[GGA-PBEsol] Ti₆SiAs (space group Pm3̄, no. 200): volume = 15 Å³ per atom
[HSE] Ti₃AuN (space group Pm3̄m, no. 221): volume = 14 Å³ per atom
[r²SCAN] hexagonal CdSe, (101̄0) biaxial strain, ε = -1%: volume = 29 Å³ per atom; vs observed: unstrained CdSe (P63mc): volume 28.05 Å³/atom (diffraction)
[HSE] Rb₂PoCl₆ (space group I4/m, no. 87): volume = 34 Å³ per atom